DFT results

PBEsol+U predicts that N_{O} in O1 Zn1 (N doping level: 12.5%) has a largest local spin magnetic moment μ_spin of 0.376 μB.
PBEsol gives Ga1 Gd1 O3(001) (C2/m, monoclinic) (5.8 Å thick) a largest local spin magnetic moment μ_spin of 6.676 μB.
PBEsol predicts that a neutral Si vacancy (site 3 of 4) in SnSi4C5 (Cm) (30-atom cell) has a largest local spin magnetic moment μ_spin of 0.191 μB.
PBE predicts that Ni1 O1(001) (Fm-3m, cubic) (6.3 Å thick) (remark: not the ground state) has a largest local spin magnetic moment μ_spin of 1.331 μB.
LDA predicts that a (110)-oriented film of O2 Ti1 (around 10 angstroms thick, outermost oxygen swapped out for selenium) has a largest local spin magnetic moment μ_spin of 0.278 μB.
r²SCAN predicts that Cr1 Nb1 O4 (I-4m2, tetragonal) has a largest local spin magnetic moment μ_spin of 2.851 μB.
PBE+U predicts that Cr1 F6 K1 Rb1 (F-43m, cubic) has a largest local spin magnetic moment μ_spin of 2.057 μB.
SCAN predicts that zircon-type TbVO4 has a largest local spin magnetic moment μ_spin of 5.878 μB.
PBE gives MgCoGeO4 (Imma) a largest local spin magnetic moment μ_spin of 2.662 μB.
BLYP predicts that ordered PbBiFeZr0.5Ti0.5O6 (C2, monoclinic) (remark: not the ground state) has a largest local spin magnetic moment μ_spin of 3.537 μB.
r2SCAN+rVV10 gives the (110) surface of EuB6 (Pm-3m) (5.8 Å film) a largest local spin magnetic moment μ_spin of 6.701 μB.
HSE06 gives stannite-type Cu2FeSnSe4 a largest local spin magnetic moment μ_spin of 3.444 μB.
When Cr1 Si1 Te3 (R-3) is measured, the ordered moment is 2.8 μB (rhombohedral van der Waals layered, single crystal, for Cr, 2 K, isothermal magnetization). r²SCAN predicts that Cr1 Si1 Te3 (R-3, rhombohedral) has a largest local spin magnetic moment μ_spin of 2.996 μB.
WC gives the (0001) surface of hexagonal Gd2O3 (P-3m1) (17.9 Å film) a largest local spin magnetic moment μ_spin of 6.889 μB.
PBE predicts that Ca1 Cr4 Mg1 O8 (F-43m, cubic) (remark: not the ground state) has a largest local spin magnetic moment μ_spin of 3.102 μB.
PBEsol gives the (010) surface of CdCoF4 (Cmmm) (3.5 Å film) a largest local spin magnetic moment μ_spin of 2.722 μB.